Simulation summary

Ni<sub>3</sub>Au<sub>2</sub>AgIn<sub>2</sub> (Amm2, orthorhombic), at the lattice parameters of Ni<sub>3</sub>Au<sub>2</sub>AgBi<sub>2</sub> | r2SCAN | electronic density of states near the Fermi level (within about 0.2 eV) 0.682 states/eV per atom
Nb<sub>3</sub>Ru<sub>4</sub>Zn (R-3m, rhombohedral) | PBEsol | atomic volume 15 Å3/atom
CaZrN<sub>2</sub>O<sub>8</sub> (P-3, trigonal) | LDA+U (remark: doubtful) | average electron effective mass 4.73 mₑ
ordered Mg<sub>1.5</sub>Hg<sub>0.5</sub>Au (P4/mmm, tetragonal), at the lattice parameters of Mg<sub>3</sub>IrAu<sub>2</sub> | r2SCAN | electronic density of states near the Fermi level (within about 0.2 eV) 0.238 states/eV per atom
CdMnTe<sub>2</sub> (Cm, monoclinic) | r2SCAN | heat of formation -0.6 eV/atom
ScZr<sub>4</sub>TiSn<sub>4</sub> (P4/m, tetragonal) | PBEsol | electronic density of states near the Fermi level (within about 0.2 eV) 1.004 states/eV per atom | polycrystalline shear modulus in the Voigt-Reuss-Hill approximation 62.33 GPa | E<sub>Hill</sub> 157.0 GPa | elastic stiffness constant C<sub>11</sub> 180.2 GPa | elastic stiffness constant C<sub>12</sub> 74.51 GPa | elastic stiffness constant C<sub>13</sub> 78.96 GPa
Zr<sub>6</sub>ZnBi<sub>2</sub> (P-62m, hexagonal) | PBEsol | heat of formation -0.4 eV/atom
AgAuNiIn (P3m1, trigonal) | PBEsol | mass density 12.06 g/cm^3 | mean nearest-neighbour distance 2.673 Å | unit-cell edge length a 2.973 Å | lattice constant c 8.604 Å | mean In-site bond distance (CN = 3) 2.590 Å
Bi<sub>4</sub>Ti<sub>3</sub>O<sub>12</sub> (BIT) (I4/mmm, tetragonal), under an applied pressure of 2.5 GPa | r²SCAN0 (remark: doubtful: the result may have an error that comes from the set-up or the analysis) | onset energy of strong light absorption (abs. coeff. 10/μm) 5.672 eV | reflectance R at λ = 589 nm 16.69 % | n(589 nm) 2.381 | n(193 nm) 3.514 | k at 193 nm 1.081; vs experimental value: Bi4Ti3O12 (phase not stated) at ambient pressure: refractive index = 2.6725 (at 589 nm)
V3FeCo4 (I4/mmm) | PBEsol | electronic density of states near the Fermi level (within about 0.4 eV) 1.121 states/eV per atom | polycrystalline shear modulus in the Voigt-Reuss-Hill approximation 114.8 GPa | E<sub>Hill</sub> 298.8 GPa | largest normal-mode wavenumber at the simulation cell's Brillouin-zone center 347.3 cm-1 | largest local spin magnetic moment μ<sub>spin</sub> 1.208 μ_B | Poisson's ratio from the Hill-averaged bulk and shear moduli 0.301
Cr2Mn (C2/m), -1.5% biaxial strain in the (010) plane | PBEsol | atomic volume 11 Å3/atom
Zn3SSeTe (#44), ε_[010] = +3%, uniaxial | HSE06@PBE | theoretical smallest valence-to-conduction band gap at the same k-point 1.890 eV
87R-carborundum, +0.75% uniaxial strain parallel to [1-100] | MACE-MPA-0 (machine-learned potential) | ΔE vs. the undeformed cell 0.752 meV per atom | uniaxial stress σ (positive in tension) 3.054 GPa
Na<sub>2</sub>HgSiS<sub>3</sub>Se (Cm, monoclinic) | evGW0@r²SCAN | theoretical smallest valence-to-conduction band gap at the same k-point 3.327 eV
Ni2AuCuSn4 (P-3m1) | PBEsol+DMFT | highest long-lived on-site d-electron moment in the paramagnetic (PM) phase 0.057 μ_B | max. instantaneous d moment 0.951 μ_B | QP mass enhancement 1.117
C<sub>12</sub>H<sub>12</sub>Br<sub>4</sub>CuN<sub>2</sub> (P-1, triclinic), (100) in-plane biaxial strain of +0.8% | HSE06+D3(BJ) | atomic volume 12 Å3/atom; vs experimental value: unstrained C12H12Br4CuN2 (P-1): volume = 12.62 Å³/atom (120 K, diffraction)
Sr<sub>4</sub>Bi<sub>3</sub>SbO<sub>14</sub> (C2/m, monoclinic) | PBEsol | heat of formation -1.9 eV/atom
3R β-CuCNS, (10-10) in-plane biaxial strain of -2% | r2SCAN | atomic volume 17 Å3/atom; vs experimental value: unstrained CuCNS (Pbca): volume = 16.53 Å³/atom (diffraction)
HgCoC<sub>4</sub>N<sub>4</sub>Se<sub>4</sub> (I-4, tetragonal) | PBEsol | largest local spin magnetic moment μ<sub>spin</sub> 2.250 μ_B
ordered Mg<sub>0.5</sub>Zn<sub>0.5</sub>MoN<sub>2</sub> (P-3m1, trigonal) | TASK | theoretical smallest valence-to-conduction band gap at the same k-point 2.196 eV
MgCl<sub>2</sub> (magnesium dichloride) (Fm-3m, cubic) | PET-OMAD-S (machine-learned potential) (remark: doubtful: the cell is unstable against strain in DFT) | elastic stiffness constant C<sub>11</sub> 141.2 GPa | elastic stiffness constant C<sub>12</sub> 18.84 GPa | elastic stiffness constant C<sub>44</sub> -14.91 GPa
LaZrAs<sub>2</sub> (R-3m, rhombohedral) | r2SCAN | electronic density of states near the Fermi level (within about 0.2 eV) 0.432 states/eV per atom | ⟨v<sub>F</sub>⟩ 5.635 10⁵ m/s
HfSn5N8 (R-3m) | r2SCAN | atomic volume 13 Å3/atom
KTaO3 (Pm-3m) | PBEsol (remark: doubtful) | reciprocal of the direction-averaged inverse hole effective mass 1.452 mₑ